Simulation summary

- ZrVS3Se in Pm: BEEF-vdW (remark: doubtful: it includes the strain energy of another functional's geometry) E_form -1.11 eV per atom
- Mn3W5 in I4/mmm, on the lattice of Fe5Mn3: MS-B86bl density of states within about 0.2 eV of the Fermi energy 0.707 states/eV per atom
- PdUAs2 in P4/nmm: PET-OMat-S (machine-learned potential) elastic stiffness c44 59.02 GPa, Poisson's ratio from the Hill-averaged bulk and shear moduli 0.289, longitudinal wave velocity of the polycrystalline aggregate 4.108 km/s, transverse wave speed c_T in a polycrystalline solid 2.239 km/s, θ_D from the mean sound velocity 278.8 K
- Pb5CoGd in P4/mmm, +2% biaxial strain in the (001) plane, other dimensions held: r2SCAN density of states within about 0.2 eV of the Fermi energy 0.545 states/eV per atom, maximum local spin moment 7.155 Bohr magnetons, E(ε) − E(0) 7.109 meV per atom, avg. in-plane stress (+ = tension) 2.020 GPa
- TiLiPO in Pmma: PBEsol mean atomic volume 14.3 Å³/atom
- PtFeBaP2 in F222: HSE06 theoretical bandgap 0.00 eV
- AlCu2Co3 in C2/m: SevenNet-0 (machine-learned potential) polycrystalline shear modulus in the Voigt-Reuss-Hill approximation 53.38 GPa, Young's modulus (Voigt–Reuss–Hill average) 144.1 GPa, Poisson's ratio from the Hill-averaged bulk and shear moduli 0.349, longitudinal wave velocity of the polycrystalline aggregate 5.385 km/s, transverse wave speed c_T in a polycrystalline solid 2.590 km/s, θ_D from the mean sound velocity 384.0 K
- C14H4Cl6N4 in P-1: HSE06+D3(BJ) mean atomic volume 13.8 Å³/atom
- Hf2STe3 in P-3m1: PET-OMAD-S (machine-learned potential) (remark: doubtful: it includes the strain energy of another functional's geometry) E_form -1.01 eV per atom
- Al2Te3 in I41md: PBEsol mass per unit volume 4.189 g/cc, average nearest-neighbor distance 2.606 Å, lattice constant a 7.670 Å, lattice constant c 11.77 Å, ⟨d_NN⟩ (Al site, 4-fold coordination) 2.641 Å; vs measured: Al2Te3 (phase not stated): density 4.5 g/cm³ (300 K)
- Ca4MgTe5 in R-3m: PBEsol directional harmonic mean hole mass ⟨1/m_h*⟩⁻¹ 0.339 m_0
- alpha-NiMoO4 in C2/m, +2.4% biaxial strain in the (100) plane, other dimensions held: BLYP maximum local spin moment 1.548 Bohr magnetons; vs measured: unstrained NiMoO4 (C2/m): ordered moment 1.45 μB (for Ni, 1.5 K, neutron powder diffraction)
- Ni5Ir in C2/m, +1.6% uniaxial strain along [001]: PET-OMat-S (machine-learned potential) mean atomic volume 11.6 Å³/atom
- MoCu3S4 in P-43m: r2SCAN B_0 42 GPa
- ScRb2SbSe4 in P2/m: TASK (remark: doubtful) directional harmonic mean hole mass ⟨1/m_h*⟩⁻¹ 0.640 m_0
- Br in Cmce: GW (G₀W₀@r2SCAN) theoretical bandgap 2.53 eV
- LiNaGe2Cl6 in R3: LDA directional harmonic mean hole mass ⟨1/m_h*⟩⁻¹ 0.862 m_0
- Al8Co in I4/mmm: HSE06 (remark: without LO-TO splitting) highest Γ-point phonon frequency 366 cm^-1
- Ti2ZrS in Cmcm: PET-OMat-S (machine-learned potential) polycrystalline shear modulus in the Voigt-Reuss-Hill approximation 72.89 GPa, Young's modulus (Voigt–Reuss–Hill average) 185.1 GPa, Poisson's ratio from the Hill-averaged bulk and shear moduli 0.269, longitudinal wave velocity of the polycrystalline aggregate 6.463 km/s, transverse wave speed c_T in a polycrystalline solid 3.631 km/s, θ_D from the mean sound velocity 473.0 K
- ZnPd2RuSc4 in R-3m: PET-OMat-S (machine-learned potential) polycrystalline shear modulus in the Voigt-Reuss-Hill approximation 44.10 GPa, Young's modulus (Voigt–Reuss–Hill average) 115.8 GPa, elastic stiffness c11 163.1 GPa, elastic stiffness c12 80.13 GPa, elastic stiffness c13 68.65 GPa, elastic stiffness c33 170.0 GPa
- C6H9FO4 in P212121, at 4 GPa: rVV10 (remark: without LO-TO splitting) highest Γ-point phonon frequency 3252 cm^-1
- Zr3GeP in Cmcm: LDA mean atomic volume 19.0 Å³/atom
- GeF4 in C2/c: HSE06+D3(BJ) average electron effective mass 0.72 m_0
- VNi5 in Cmmm: r2SCAN density of states within about 0.2 eV of the Fermi energy 1.052 states/eV per atom
- Ni2Fe2Co3 in Imm2, at 15 GPa: PBEsol density of states within about 0.2 eV of the Fermi energy 1.432 states/eV per atom, degree of spin polarisation around E_F -8.94 %, maximum local spin moment 1.673 Bohr magnetons
- Ni2Mo3Nb4 in P-3m1, -0.75% uniaxial strain along [1-100]: LDA density of states within about 0.2 eV of the Fermi energy 1.111 states/eV per atom
- Ta4Zr in I4/m: LDA theoretical bandgap 0.00 eV
- RbAsS3 in Immm, on the lattice of CsAsS3: PBEsol theoretical minimum direct energy gap 1.191 eV
- CaSrSiO4 in Cmcm: r2SCAN mass per unit volume 4.585 g/cc, average nearest-neighbor distance 1.993 Å, lattice constant a 5.149 Å, cell length b 12.01 Å, lattice constant c 5.150 Å, ⟨d_NN⟩ (Si site, 6-fold coordination) 1.815 Å; vs measured: CaSrSiO4 (α'L, Pna21): density 3.946 g/cm³ (X-ray density)
- Zn6BeSe7 in R3m: optB88-vdW (remark: doubtful: it includes the strain energy of another functional's geometry) E_form -0.72 eV per atom
- Ti4Ni in I4/m: EAM (force field) polycrystalline shear modulus in the Voigt-Reuss-Hill approximation 33.66 GPa, Young's modulus (Voigt–Reuss–Hill average) 91.83 GPa, elastic stiffness c11 169.6 GPa, elastic stiffness c12 66.63 GPa, elastic stiffness c13 102.8 GPa, elastic stiffness c33 129.9 GPa
- U2Zr in P6/mmm: HSE06 mean atomic volume 20.5 Å³/atom